SevenNet-l3i5 (machine-learned potential) run on PbZnSeTe (space group R3m), on the lattice of PbSnSeTe finished: lowest optical phonon at the zone centre (negative if imaginary) = 19.45 cm⁻¹
PET-OMat-S (machine-learned potential) run on Ta2WCo9 (space group R3m), +1.5% uniaxial strain along [11-20] finished: volume = 11.9 Å³/atom
PBEsol run on ordered AlP0.5Sb0.5 (space group R3m), at 8 GPa finished: volume = 22.3 Å³/atom
rev-vdW-DF2 run on 2H-carborundum (space group P6_3mc), -0.75% uniaxial strain along [11-20] finished: volume = 10.4 Å³/atom; vs measured: unstrained SiC (P63mc): volume = 10.34 Å³/atom (diffraction)
PBE run on FePtNi6 (space group P4/mmm) finished: density of states within about 0.2 eV of the Fermi level = 1.192 states/eV per atom, spin polarisation near the Fermi level = -65.04 %, largest spin moment on one atom = 2.840 μB
r2SCAN+rVV10 run on ZrNi5 (space group F-43m) finished: volume = 12.0 Å³/atom
PET-OMAD-S (machine-learned potential) run on gallium monoarsenide (GaAs), -4.5% uniaxial strain along [111] finished: energy relative to the unstrained cell = 17.43 meV/atom, uniaxial stress, positive in tension = -5.430 GPa
r2SCAN+rVV10 run on Ge2BiGaTe5 (space group P3m1), +1% uniaxial strain along [1-100] finished: uniaxial stress, positive in tension = -0.203 GPa
PET-OMat-S (machine-learned potential) run on TiNbCu3 (space group I4mm) finished: elastic constant C44 = 74.05 GPa, Poisson's ratio (Hill average) = 0.379
PBEsol run on simple cubic arsenic finished: Poisson's ratio (Hill average) = 0.295, longitudinal speed of sound in a polycrystal = 4.737 km/s, transverse speed of sound in a polycrystal = 2.556 km/s, elastic Debye temperature = 315.5 K; vs measured: As (R-3m): Debye temperature = 275 K
PBEsol run on ordered Si0.5Ge0.5 (space group Cm) finished: volume = 21.3 Å³/atom
AM05 run on CuCo2AlO4 (space group C2/m) finished: calculated band gap = 0.00 eV